Simulation summary

compound & space group & case & experiment & theory & average volume per atom [Å3/atom] \\
\hline
Pb3SnSe2Te2 & P4/mmm, tetragonal & +0.75% uniaxial deformation along [110] & - & GGA-PBEsol & 30.6 \\
BaSn3S4 & Cmmm, orthorhombic & - & - & TPSS & 26.9 \\
KAgO2 & C2/m, monoclinic & - & - & SevenNet-l3i5 (machine-learned potential) & 17.5 \\
Mg2LiAlSe4 & I-42m, tetragonal & - & - & PBE0 & 24.7 \\
Cd3PtGa3Ge2 & P-62m, hexagonal & - & - & PET-MAD-S 1.6 (machine-learned potential) & 18.9 \\
α-B2O3 & P3121, trigonal & - & volume = 9.05 Å³/atom (diffraction) & r²SCAN & 9.1 \\
Pb4Sn3S7 & Imm2 & - & - & PET-OMAD-S (machine-learned potential) & 24.8 \\
Ti3CoIr2Si3 & P3m1, trigonal & - & - & GGA-PBEsol & 15.8 \\
Co3CuIn2 & P3m1, trigonal & pressurized to 4.5 GPa & - & GAM & 14.9 \\
Sc3Tl & Pm-3m, cubic & - & - & r²SCAN & 23.1 \\
HgZn4SSe4 & R3m, rhombohedral & - & - & HSE & 23.6 \\
TaWNb2Si4Sb4 & I4mm, tetragonal & - & - & GGA-PBEsol & 17.7 \\
K3RhClF5 & Cm, monoclinic & - & - & vdW-DF-cx & 20.3 \\
MgAlInSiO6 & R3, rhombohedral & - & - & MACE-MPA-0 (machine-learned potential) & 9.9 \\
Al2Ti2O7 & C2/c & +0.75% uniaxial strain along [001] & - & r²SCAN & 11.9 \\
AuAg4CuSn4 & Pm, monoclinic & - & - & SevenNet-l3i5 (machine-learned potential) & 22.0 \\
Zr3As4 & I-43d, cubic & - & - & GGA-PBEsol & 18.8 \\
IrCu5 & R32 & -2.25% biaxial strain in the (10-10) plane & - & HSE & 12.2 \\
Ca2TeF2 & P-3m1 & - & - & HSE & 21.1 \\
Pd5Au & C2/m & - & - & EAM (force field) & 15.1 \\
Sc2Ni6B & Fm-3m, cubic & +0.8% uniaxial deformation along [110] & - & HSE12s & 11.7 \\
PtTe2 & P21/c & - & PtTe2 (P-3m1): volume = 24.43 Å³/atom (diffraction) & optB88-vdW & 26.7 \\
C4H8N3O4P & P1, triclinic & pressurized to 4.5 GPa & C4H8N3O4P (P1) at ambient pressure: volume = 9.61 Å³/atom (293 K, diffraction) & SevenNet-0+D3(BJ) (machine-learned potential) & 8.0 \\
1T-ZrTe2 & - & +1.6% uniaxial deformation along [1-100] & - & r2SCAN+D3(BJ) & 31.0 \\